In1 Pt1 (Pm-3m, cubic) was studied in r²SCAN, where its a-axis length equals 3.283 angstrom, its D_calc equals 14.55 g cm⁻³, its average nearest-neighbor distance ⟨d_NN⟩ equals 2.843 angstrom and its mean nearest-neighbour (NN) distance of platinum for a coordination number of 8 equals 2.843 angstrom.

Er substituting for Sn in chalcopyrite ZnSnP2 (I-42d) (1 in 8) was studied in GGA-PBEsol, where its a-axis length equals 5.604 angstrom, its c-axis length equals 11.46 angstrom, its average of the 4 shortest interatomic distances from the doping site equals 2.666 angstrom and its relative variation of the volume per atom equals 0.965 %.

Sn substituting for Pb in Rb2PbTe2 (Ibam) (1 in 6) was studied in HSE, where its a-axis length equals 8.434 angstrom, its unit-cell edge length b equals 14.72 angstrom, its c-axis length equals 7.676 angstrom, its average of the 4 shortest interatomic distances from the doping site equals 3.104 angstrom and its relative variation of the volume per atom equals -0.267 %.

Within r²SCAN, an As_Si center (site 1 of 5) in Mo4 Si10 V1 (I4/mmm, tetragonal) (5% As) is found to have an a-axis length of 3.196 angstrom, a c-axis length of 39.07 angstrom, an average of the 10 shortest interatomic distances from the doping site of 2.614 angstrom and a relative variation of the volume per atom of 0.723 %.

Within r²SCAN, an Ag_Pt center in Hf2 Mo1 Pt1 (Fm-3m, cubic) (1 in 8) is found to have an a-axis length of 6.580 angstrom, an average of the 8 shortest interatomic distances from the doping site of 2.872 angstrom and a relative variation of the volume per atom of 0.542 %.

Within r²SCAN, Cd substituting for Mg in Li2Mg2BiAs (P-4m2) (1 in 8) is found to have an a-axis length of 4.561 angstrom, a c-axis length of 6.518 angstrom, an average of the 10 shortest interatomic distances from the doping site of 3.062 angstrom and a relative variation of the volume per atom of 0.579 %.

Within r2SCAN+D3(BJ), a Te_Se center (site 3 of 3) in Ge2 S1 Se3 (Cm, monoclinic) (5.56% Te) is found to have an a-axis length of 11.04 angstrom, a unit-cell edge length b of 6.079 angstrom, a c-axis length of 6.203 angstrom, an average of the 2 shortest interatomic distances from the doping site of 2.571 angstrom and a relative variation of the volume per atom of 1.238 %.

Within rVV10, a W_V center in 1T-vanadium(IV) sulfide (P-3m1, trigonal) (1 in 9) is found to have an a-axis length of 3.242 angstrom, a c-axis length of 5.854 angstrom, an average of the 6 shortest interatomic distances from the doping site of 2.458 angstrom and a relative variation of the volume per atom of 0.411 %.

Within GGA-PBEsol, Ba1 Ca1 Cu2 Si2 (P-3m1, trigonal) is found to have an a-axis length of 4.091 angstrom and a c-axis length of 9.071 angstrom.

A Cd_Sc center in S3 Sc1 U1 (Cmcm, orthorhombic) (1 in 6) was studied in GGA-PBEsol, where its a-axis length equals 3.668 angstrom, its unit-cell edge length b equals 12.12 angstrom, its c-axis length equals 8.919 angstrom, its average of the 6 shortest interatomic distances from the doping site equals 2.616 angstrom and its relative variation of the volume per atom equals 1.026 %.

A Cl_S center (site 1 of 2) in a sheet of I2 S2 Ti1 (1 in 12) was studied in r²SCAN, where its a-axis length equals 7.158 angstrom, its unit-cell edge length b equals 11.83 angstrom, its thickness between the outermost atoms equals 5.229 angstrom, its average nearest-neighbor distance at the doped site equals 2.087 angstrom and its per-atom area change ΔA/A_0 equals -0.967 %.

Ge2 O8 Sc1 Ta1 (I-4, tetragonal) was studied in HSE, where its a-axis length equals 4.789 angstrom and its c-axis length equals 10.40 angstrom.

A Bi_In center in L12 Pt3In (1 in 8) was studied in r²SCAN, where its a-axis length equals 4.027 angstrom, its average of the 12 shortest interatomic distances from the doping site equals 2.890 angstrom and its relative variation of the volume per atom equals 0.965 %.

Within GGA-PBEsol, La3Ru2Sn7 (P2/m) is found to have an a-axis length of 4.678 angstrom, a unit-cell edge length b of 4.642 angstrom and a c-axis length of 14.06 angstrom.

Within GGA-PBEsol, a Pb_Ga center in Ga1 Rh1 U1 (P-62m, hexagonal) (11.1% Pb) is found to have an a-axis length of 6.800 angstrom, a c-axis length of 4.061 angstrom, an average of the 12 shortest interatomic distances from the doping site of 3.018 angstrom and a relative variation of the volume per atom of 2.268 %.

Experimentally, Cr5 K1 S8 (C2/m) has a = 17.798, b = 3.447, c = 8.598 Å (diffraction, on the paper's own axes). Cr5 K1 S8 (C2/m, monoclinic) was studied in r²SCAN (remark: not the ground state), where its a-axis length equals 18.00 angstrom, its unit-cell edge length b equals 3.494 angstrom and its c-axis length equals 8.718 angstrom.

Ga4 Sc1 Ti2 (I4/mmm, tetragonal) was studied in r²SCAN, where its a-axis length equals 6.567 angstrom, its c-axis length equals 5.432 angstrom, its D_calc equals 5.949 g cm⁻³, its average nearest-neighbor distance ⟨d_NN⟩ equals 2.670 angstrom and its minimum interatomic distance equals 2.616 angstrom.

A Pd_Ge center in germanium disulphide (GeS2) (I-42d, tetragonal) (1 in 10) was studied in r²SCAN, where its a-axis length equals 5.775 angstrom, its c-axis length equals 8.734 angstrom, its average of the 4 shortest interatomic distances from the doping site equals 2.286 angstrom and its relative variation of the volume per atom equals 0.184 %.

A Cd_Hf center in monoclinic hafnium(IV) oxide (25% Cd) was studied in r²SCAN, where its a-axis length equals 5.320 angstrom, its unit-cell edge length b equals 5.210 angstrom, its c-axis length equals 5.294 angstrom, its average of the 7 shortest interatomic distances from the doping site equals 2.296 angstrom and its relative variation of the volume per atom equals 4.532 %.

Within r²SCAN, BaNi2SnSb (P4/nmm) is found to have an a-axis length of 4.549 angstrom and a c-axis length of 10.57 angstrom.

Within GGA-PBEsol, N6 Nb1 Ta7 (C2/m, monoclinic) (remark: doubtful: the k-mesh, or the interpolation on it, may be too coarse) is found to have an a-axis length of 6.151 angstrom, a unit-cell edge length b of 8.554 angstrom and a c-axis length of 6.170 angstrom.

Measurements on EuHCl (P4/nmm) find a = 4.074, c = 6.896 Å (PbFCl type). Within GGA-PBEsol, europium hydride chloride (EuHCl) (P4/nmm, tetragonal) is found to have an a-axis length of 3.913 angstrom and a c-axis length of 6.790 angstrom.

Au4 Cu4 Ge1 (I4/mmm, tetragonal) was studied in r²SCAN, where its a-axis length equals 8.436 angstrom, its c-axis length equals 3.788 angstrom, its D_calc equals 13.73 g cm⁻³, its average nearest-neighbor distance ⟨d_NN⟩ equals 2.633 angstrom and its minimum interatomic distance equals 2.513 angstrom.

Bi1 Si1 Sn1 (Cm, monoclinic) was studied in GGA-PBEsol, where its a-axis length equals 5.054 angstrom, its unit-cell edge length b equals 5.070 angstrom, its c-axis length equals 6.258 angstrom, its D_calc equals 8.047 g cm⁻³, its average nearest-neighbor distance ⟨d_NN⟩ equals 2.963 angstrom and its mean nearest-neighbour (NN) distance of silicon for a coordination number of 12 equals 3.180 angstrom.